Formula & Symmetry & System & Method & Remark & Result & measured \\
\hline
K$_{2}$SbO$_{3}$F & I4mm & - & hybrid DFT (HSE06) & - & calculated VBM–CBM gap 2.74 eV & - \\
RaSrSeTe & R3m & - & DFT (r2SCAN) & - & unit-cell edge length a 4.776 Å; cell length c 23.59 Å; density 5.563 g/cm³; average nearest-neighbor distance 3.311 Å; mean separation ⟨d⟩ between strontium and its 6 closest neighbors 3.298 Å & - \\
Sc$_{2}$HfAg & P4/mmm & - & MS2 & doubtful & density of states N(E) averaged over approximately E$_{F}$ ± 0.2 eV 1.067 states/eV per atom; ⟨v$_{F}$⟩ 2.708 10⁵ m/s & - \\
VPt & Cmmm & - & DFT-PBEsol & - & density of states N(E) averaged over approximately E$_{F}$ ± 0.2 eV 0.983 states/eV per atom; ⟨v$_{F}$⟩ 2.735 10⁵ m/s & - \\
CuSnBi & F$\bar{4}$3m & - & optB88-vdW & without LO-TO splitting & top zone-centre optical mode 101 cm^-1 & - \\
nickel carbodiimide & R$\bar{3}$m & (0001)-plane biaxial strain: -4.5% & DFT-PBEsol & - & maximum zone-centre vibrational frequency of the computational cell 1966 cm^-1; highest spin magnetic moment among all atomic sites 1.047 μ_B; E$_{strain}$ 23.86 meV atom⁻¹; average in-plane stress (σ$_{xx}$ + σ$_{yy}$)/2 (tensile > 0) -9.569 GPa & - \\
L12 Fe3Pt & Pm-3m & +1.2% biaxial strain in the (110) plane & DFT (r2SCAN) & - & total magnetic moment per atom 2.33 μB/atom & unstrained Fe3Pt (Cu3Au (L1_2) type, ordered, Pm-3m): saturation moment per atom = 2.2 μB (extrapolated to 0 K, magnetization) \\
Sc$_{3}$ZnO & Pm$\bar{3}$m & - & DFT-PBEsol & - & volume 16.0 Å³/atom & - \\
Ti$_{2}$NbGe$_{3}$ & P$\bar{6}$m2 & - & DFT-PBEsol & - & density of states N(E) averaged over approximately E$_{F}$ ± 0.2 eV 0.613 states/eV per atom; ħω_p (directional average) 4.916 eV; intraband plasma energy for polarisation parallel to the basal plane 5.647 eV; Drude plasma energy ħω_p along the c axis 2.954 eV; direction-averaged ρλ 11.47 10⁻¹⁶ Ω m²; (ρλ)_ab 8.870 10⁻¹⁶ Ω m² & - \\
ZrAgInAl & Pmmm & fixed ZrZnInAl cell & DFT-PBEsol & - & density of states N(E) averaged over approximately E$_{F}$ ± 0.2 eV 0.375 states/eV per atom; ⟨v$_{F}$⟩ 5.825 10⁵ m/s; ħω_p (directional average) 4.686 eV; direction-averaged ρλ 16.01 10⁻¹⁶ Ω m² & - \\
aluminum arsenate & F$\bar{4}$3m & - & r2SCAN+D3(BJ)-ATM & without LO-TO splitting & top zone-centre optical mode 1112 cm^-1 & - \\
Hf2ZrS6 & Cm & - & DFT (r2SCAN) & - & unit-cell edge length a 18.75 Å; lattice constant b 3.691 Å; cell length c 5.926 Å; density 5.189 g/cm³; average nearest-neighbor distance 2.526 Å; lattice angle β of the conventional cell 90.49 degrees & - \\
wurtzite gallium nitride & - & - & DFT (LDA) & - & calculated VBM–CBM gap 1.95 eV & band gap = 3.4 eV (2H) \\
ScZrRuPt & F$\bar{4}$3m & (001)-plane biaxial strain: +2% & SOGGA & - & min. optical phonon freq. at Γ (imag. as negative) 114.9 cm^-1 & - \\
Cs$_{2}$MoF$_{5}$ & P4/mmm & (001)-plane biaxial strain: -1.5% & hybrid DFT (HSE06) & not the ground state & volume 23.1 Å³/atom & - \\
Ti$_{2}$TaRh & P4/mmm & - & DFT (r2SCAN) & - & volume 16.0 Å³/atom & - \\
BaLuPd$_{2}$Ga$_{2}$ & P$\bar{3}$m1 & - & hybrid DFT (HSE06) & without LO-TO splitting & top zone-centre optical mode 179 cm^-1 & - \\
SnGe & P3m1 & - & hybrid DFT (HSE06) & - & volume 29.0 Å³/atom & - \\
Al$_{5}$B$_{2}$P$_{2}$N$_{5}$ & R3m & - & PET-MAD-S 1.6 (machine-learned potential) & - & min. optical phonon freq. at Γ (imag. as negative) 65.72 cm^-1 & - \\
HgZn$_{4}$Te$_{5}$ & I$\bar{4}$m2 & - & DFT (r2SCAN) & without LO-TO splitting & top zone-centre optical mode 194 cm^-1 & - \\
La$_{4}$Cu$_{3}$Zn & P4/mmm & under an applied pressure of 8 GPa & DFT (r2SCAN) & - & density of states N(E) averaged over approximately E$_{F}$ ± 0.2 eV 0.893 states/eV per atom & - \\
Cs$_{4}$BeAs$_{2}$ & R$\bar{3}$m & - & DFT-PBEsol & - & m$_{e}$* 0.29 m_0 & - \\
perovskite potassium tantalate & - & - & DFT-PBEsol & without LO-TO splitting & top zone-centre optical mode 528 cm^-1 & highest zone-centre phonon = 546 cm⁻¹ (single crystal, 300 K, hyper-Raman scattering) \\
tungsten digermanide & I4/mmm & - & PET-OMat-S (machine-learned potential) & - & volume 15.5 Å³/atom & - \\
Pb3SSe2 & C2/m & - & DFT-PBEsol & - & calculated VBM–CBM gap 0.16 eV & - \\
KAs & Cmcm & - & DFT-PBEsol & - & bulk modulus K 19 GPa & - \\
YSc2AlInN5 & Cm & - & DFT-PBEsol & - & bulk modulus K 189 GPa & - \\
ZrNi$_{2}$Cu & P4/mmm & - & MACE-MPA-0 (machine-learned potential) & - & volume 14.1 Å³/atom & - \\
Sr$_{2}$SCl$_{2}$ & P$\bar{3}$m1 & - & PET-OMAD-S+D3(BJ) (machine-learned potential) & - & bulk modulus K 38 GPa & - \\
CuAuGa$_{2}$S$_{4}$ & I$\bar{4}$ & - & M06-2X & - & calculated smallest direct gap 4.696 eV & - \\
HfTaNbCu & F$\bar{4}$3m & fixed HfTaNbIr cell & DFT (r2SCAN) & - & density of states N(E) averaged over approximately E$_{F}$ ± 0.2 eV 0.796 states/eV per atom; ⟨v$_{F}$⟩ 3.578 10⁵ m/s; ħω_p (directional average) 4.693 eV; direction-averaged ρλ 9.736 10⁻¹⁶ Ω m² & - \\
SrMn$_{2}$Sb$_{2}$ & P$\bar{3}$m1 & - & HSE12s & not the ground state; doubtful: it relaxed to a cell whose proportions differ from the given one's by over 8% & volume 30.0 Å³/atom & - \\